Simulation summary

Calculations on Cr2N (space group P-31m) with SCAN yield a volume of 10.1 Å³ per atom. Experiment gives Cr2N (P-31m) a volume of 9.97 Å³/atom (diffraction). Calculations on manganese(II) orthosilicate (space group Pnma) with revTPSS yield a spin moment of Mn of 4.14 μB. As measured, Mn2SiO4 (Pnma) has an ordered moment of 4.33 μB (tephroite, single crystal, for Mn, 20 K, M2 site, antiferromagnetic component, in applied magnetic field, polarized neutron diffraction). With HSE06, we obtain for beta-lithium gallium oxide a static dielectric constant of 6.7. Experiment gives LiGaO2 (Pna21) a static permittivity of 8.5 (for longitudinal-wave transducer element). Calculations on PrNi (space group Cmcm) with PBEsol yield a lattice constant a of 3.805 Å, a lattice constant b of 10.508 Å and a lattice constant c of 4.255 Å. In experiments on it, a = 3.831, b = 10.543, c = 4.369 Å (diffraction, on the paper's own axes). Calculations on PbFe12O19 (space group P63/mmc) with r2SCANh yield a lattice constant a of 5.869 Å and a lattice constant c of 22.972 Å. In experiments on it, a = 5.877, c = 23 Å (magnetoplumbite). Calculations on YInO3 (space group P63cm) with PBE yield an electronic permittivity of 4.47. With HSE06, we obtain for monoclinic Cu2GeS3 (space group Cc) (on the r2SCAN structure) a calculated band gap of 1.19 eV. Measurements on Cu2GeS3 (Cc) find a band gap of 1.59 eV (exciton photoluminescence). With r2SCAN+U+rVV10, with HSE06's ε∞, we obtain for lawrencite (iron(II) chloride) a static dielectric constant of 6.1.